NbTi₃CN₃ (space group P3m1) was studied in r2SCAN+D3(BJ)-ATM, where its net magnetization equals 0.29 μB per atom.
In experiments on Si (Ia-3), the volume is 18.26 Å³/atom (diffraction). Si (elemental silicon) (space group Ia3̄) was studied in LDA, where its mean atomic volume equals 17.7 Å^3/atom.